DFT results

| formula | symmetry | expt. | functional | result |
|---|---|---|---|---|
| monoclinic TiVO₄ | Pm | - | r2SCAN+U shifted to the HSE06 gap | n at 589 nm along the indicatrix axis 17° from the crystallographic c axis 2.32; index of refraction along b at a wavelength of 589 nm 2.41; refractive index at 589 nm in a direction 16° from the a axis 2.53 |
| C4H6MnN6O3 | P21/c | - | r2SCAN+rVV10 shifted to the HSE06 gap | n at 589 nm along the indicatrix axis 47° from the crystallographic c axis 1.60; index of refraction along b at a wavelength of 589 nm 1.63; refractive index at 589 nm in a direction 18° from the a axis 1.85 |
| monoclinic AgVTeO₅ | P2₁/c | - | r2SCAN shifted to the HSE06 gap | n (λ = 589 nm, E nearly ⊥ ab) 2.21; index of refraction along b at a wavelength of 589 nm 2.21; refractive index at 589 nm in a direction 7° from the a axis 2.35 |
| trigonal Fr₃H₂Br | P-3m1 | - | r2SCAN+rVV10 shifted to the HSE06 gap | ordinary index no at 589 nm (E ⊥ c) 1.79; refractive index for 589 nm light polarised parallel to the c-axis 1.80 |
| Ba4AsPCl2 | P2/m | - | r2SCAN+rVV10 shifted to the HSE06 gap | index of refraction along b at a wavelength of 589 nm 2.68; index of refraction for a-polarized light (589 nm) 2.68; index of refraction at 589 nm for light polarized perpendicular to the ab-plane 2.70 |
| hexagonal lanthanum scandate | P6₃/mmc | LaScO3 (Pnma): refractive index 2.15 (film, ellipsometry at 400 nm) | r2SCAN shifted to the HSE06 gap | ordinary index no at 589 nm (E ⊥ c) 1.99; refractive index for 589 nm light polarised parallel to the c-axis 2.01 |
| trigonal BaPdIrO₆ | P312 | - | r2SCAN shifted to the HSE06 gap | ordinary index no at 589 nm (E ⊥ c) 3.20; refractive index for 589 nm light polarised parallel to the c-axis 2.84 |
| orthorhombic Ca₃PbF₂ | Cmcm | - | r2SCAN shifted to the HSE06 gap+SOC | index of refraction for a-polarized light (589 nm) 2.70; index of refraction along b at a wavelength of 589 nm 4.14; refractive index for 589 nm light polarised parallel to the c-axis 4.18 |
| Pb(VO)2(PO4)2 | P21/c | - | r2SCAN+U shifted to the HSE06 gap | n at 589 nm along the indicatrix axis 39° from the crystallographic c axis 1.86; index of refraction along b at a wavelength of 589 nm 1.95; refractive index at 589 nm in a direction 39° from the a axis 1.96 |
| K5NaCe2(SO4)6 | C2/m | - | r2SCAN+U shifted to the HSE06 gap | n at 589 nm along the indicatrix axis 25° from the crystallographic c axis 1.55; index of refraction along b at a wavelength of 589 nm 1.57; refractive index at 589 nm in a direction 45° from the a axis 1.58 |
| Li2CuBr4 | C2/m | - | r2SCAN shifted to the HSE06 gap | n at 589 nm along the indicatrix axis 41° from the crystallographic c axis 1.90; index of refraction along b at a wavelength of 589 nm 2.32; refractive index at 589 nm in a direction 44° from the a axis 2.38 |
| trigonal CsInGa₂Cl₈ | P-3 | - | r2SCAN+rVV10 shifted to the HSE06 gap | ordinary index no at 589 nm (E ⊥ c) 1.77; refractive index for 589 nm light polarised parallel to the c-axis 1.80 |
| Sr4WN4Cl2 | P21/m | - | r2SCAN shifted to the HSE06 gap | index of refraction along b at a wavelength of 589 nm 2.07; refractive index at 589 nm in a direction 11° from the a axis 2.08; n at 589 nm along the indicatrix axis 19° from the crystallographic c axis 2.12 |
| monoclinic Zn₂CrTa₂O₈ | C2/c | - | r2SCAN+U shifted to the HSE06 gap | n at 589 nm along the indicatrix axis 27° from the crystallographic c axis 2.23; refractive index at 589 nm in a direction 25° from the a axis 2.30; index of refraction along b at a wavelength of 589 nm 2.34 |
| monoclinic C₁₈H₁₆Ge | C2/c | - | r2SCAN+rVV10 shifted to the HSE06 gap | index of refraction along b at a wavelength of 589 nm 1.81; n at 589 nm along the indicatrix axis 30° from the crystallographic c axis 1.82; refractive index at 589 nm in a direction 58° from the a axis 1.99 |
| monoclinic C₁₄H₈Cl₂O₂ | P2/c | - | r2SCAN+rVV10 shifted to the HSE06 gap | index of refraction along b at a wavelength of 589 nm 1.68; refractive index at 589 nm in a direction 37° from the a axis 1.87; n at 589 nm along the indicatrix axis 25° from the crystallographic c axis 2.18 |
| WTeCl9 | P-1 | - | r2SCAN+U+rVV10 shifted to the HSE06 gap | index of refraction at 589 nm along a principal axis tilted 42° from b 2.35; index of refraction at 589 nm along a principal axis tilted 49° from b 2.46; refractive index at 589 nm in a direction 29° from the a axis 2.52 |
| TlBaIO6 | P-31c | - | r2SCAN shifted to the HSE06 gap | ordinary index no at 589 nm (E ⊥ c) 1.94; refractive index for 589 nm light polarised parallel to the c-axis 1.85 |
| orthorhombic Ag₃TeF₇ | Cmc2₁ | - | r2SCAN shifted to the HSE06 gap | index of refraction for a-polarized light (589 nm) 1.74; index of refraction along b at a wavelength of 589 nm 1.72; refractive index for 589 nm light polarised parallel to the c-axis 1.68 |
| C15H12N2O4 | P-1 | - | r2SCAN+rVV10 shifted to the HSE06 gap | n at 589 nm along the indicatrix axis 39° from the crystallographic c axis 1.66; refractive index at 589 nm in a direction 47° from the a axis 1.90; index of refraction at 589 nm along a principal axis tilted 33° from b 2.03 |
| monoclinic CoHF₃ | P2₁/c | - | r2SCAN+U+rVV10 shifted to the HSE06 gap | n at 589 nm along the indicatrix axis 36° from the crystallographic c axis 1.47; index of refraction along b at a wavelength of 589 nm 1.49; refractive index at 589 nm in a direction 35° from the a axis 1.50 |
| orthorhombic MgZn₃O₄ | Pmn2₁ | - | r2SCAN shifted to the HSE06 gap | index of refraction for a-polarized light (589 nm) 1.89; index of refraction along b at a wavelength of 589 nm 1.89; refractive index for 589 nm light polarised parallel to the c-axis 1.90 |
| monoclinic C₈H₆AgN₃ | P2₁/c | - | r2SCAN+rVV10 shifted to the HSE06 gap | refractive index at 589 nm in a direction 26° from the a axis 2.04; n at 589 nm along the indicatrix axis 61° from the crystallographic c axis 2.13; index of refraction along b at a wavelength of 589 nm 2.15 |
| Ca3Pm2UAs6 | C2/m | - | r2SCAN+rVV10 shifted to the HSE06 gap | n (λ = 589 nm, E nearly ⊥ ab) 3.38; refractive index at 589 nm in a direction 3° from the a axis 4.92; index of refraction along b at a wavelength of 589 nm 5.00 |